Calculated properties

## Cd4SSeTe2 [Pm], at 2 GPa
Stillinger-Weber (force field) results
remark: without LO-TO splitting
highest phonon wavenumber at q = 0 (without LO–TO splitting): 350 1/cm

## cubic Ag2O [Pn-3m]
PBE+D3 results
remark: without LO-TO splitting
highest phonon wavenumber at q = 0 (without LO–TO splitting): 516 1/cm
lab value: highest zone-centre phonon = 540 cm⁻¹ (powder, 300 K, far-infrared absorption)

## Ga2Al3N5 [R3m]
GGA-PBEsol results
remark: without LO-TO splitting
highest phonon wavenumber at q = 0 (without LO–TO splitting): 825 1/cm

## WMoS2Se2 [P-6m2], +3% biaxial strain in the (0001) plane
GFN1-xTB (tight binding) results
remark: doubtful: it relaxed to a cell whose proportions differ from the given one's by over 8%; without LO-TO splitting
highest phonon wavenumber at q = 0 (without LO–TO splitting): 381 1/cm

## NbSi [Cmmm, #65]
optB88-vdW results
remark: without LO-TO splitting
highest phonon wavenumber at q = 0 (without LO–TO splitting): 383 1/cm

## IrSn2 [Fm-3m], at 2 GPa
SevenNet-l3i5 (machine-learned potential) results
remark: without LO-TO splitting
highest phonon wavenumber at q = 0 (without LO–TO splitting): 99 1/cm

## NbSe₂ (niobium(IV) selenide), sheet
DFT-LDA results
remark: without LO-TO splitting
highest phonon wavenumber at q = 0 (without LO–TO splitting): 298 1/cm

## KNaH2S2 [Pm], -1% biaxial strain in the (001) plane
r2SCAN meta-GGA results
remark: without LO-TO splitting
highest phonon wavenumber at q = 0 (without LO–TO splitting): 2650 1/cm